Within DFT-PBE, CuSn4 (Ccce, no. 68) is found to have a longest distance from Sn to its first shell of neighbours of 3.359 Å.
Within PET-OMat-S (machine-learned potential), NaLi2CuTiSe4 (P-42m) is found to have a formation energy of -1.04 eV/atom.
In3N2Sb (I-4m2, no. 119) was studied in WC, where its formation energy equals 0.10 eV/atom.
Co3Ag3Sb2 (P4mm, no. 99) was studied in PET-OMat-S (machine-learned potential), where its lowest optical phonon at the zone centre (negative if imaginary) equals 43.82 cm⁻¹.
MgHgZn2Te4 (P-4m2) was studied in MACE-MPA-0 (machine-learned potential), where its bulk modulus equals 38 GPa.
cubic PTO (Pm-3m, no. 221) was studied in PBE+U, where its volume equals 12.7 Å³/atom. In the lab, PbTiO3 (P4mm) shows a volume of 12.66 Å³/atom (90 K, diffraction).
NiAs-type nickel monosulfide ((0001) plane strained biaxially by +3.6%) was studied in AM05 (remark: without LO-TO splitting), where its highest zone-center phonon equals 272 cm-1. Measurements on unstrained NiS (R3m) find a highest zone-centre phonon of 370 cm⁻¹ (Raman).
PtSTe (Cm, no. 8) (+3% strain applied along the [010] axis) was studied in DFT-PBEsol, where its density of states within about 0.4 eV of the Fermi level equals 0.307 states/eV per atom, its energy relative to the unstrained cell equals 6.882 meV/atom and its uniaxial stress, positive in tension equals 3.437 GPa.